Simulation summary

[rVV10] Pb2Si4CGe5 [P3m1, No. 156], at 3 gigapascals: volume = 21.5 Å³ per atom
[CHGNet 0.3.0+D3(BJ) (machine-learned potential)] ZnPbI4 [P3m1, No. 156]: volume = 35.6 Å³ per atom
[PET-OMAD-S (machine-learned potential)] merenskyite (PdTe2), (0001) in-plane biaxial strain of -2%: volume = 23.4 Å³ per atom; vs observed: unstrained PdTe2 (P-3m1): volume = 23.90 Å³/atom (113 K, diffraction)
[LDA] ordered Ba0.5Sr0.25Ca0.25TiO3 [I4/mmm, No. 139], (110) in-plane biaxial strain of +1%: volume = 11.9 Å³ per atom